- Cu4SnO4 (#123): r2SCAN+rVV10 volume per atom 12 A^3/atom
- Rh3PtIn2Sb2 (#10): r2SCAN meta-GGA volume per atom 19 A^3/atom
- BN (F-43m): r2SCAN+rVV10 volume per atom 6 A^3/atom; vs experiment: volume 5.91 Å³/atom (diffraction)
- CaTe (#194): r2SCAN meta-GGA volume per atom 33 A^3/atom; vs experiment: CaTe (Fm-3m): volume 31.93 Å³/atom (diffraction)
- B20 MnSi (P213): r2SCAN meta-GGA volume per atom 12 A^3/atom; vs experiment: volume 11.82 Å³/atom (diffraction)
- ZrSe2 (Fd-3m), no spin: r2SCAN+rVV10 volume per atom 26 A^3/atom
- Ti2VSiP5 (P3m1): r2SCAN+rVV10 volume per atom 17 A^3/atom
- EuHfF7 (#4): r2SCAN meta-GGA volume per atom 16 A^3/atom
- SrZnSn5 (Pbam): r2SCAN meta-GGA volume per atom 31 A^3/atom
- Sc3Ge (#82): r2SCAN meta-GGA volume per atom 22 A^3/atom
- Zn2GaSbN4 (#31): r2SCAN+rVV10 volume per atom 12 A^3/atom
- CoNiIr3In2 (#39): r2SCAN meta-GGA volume per atom 15 A^3/atom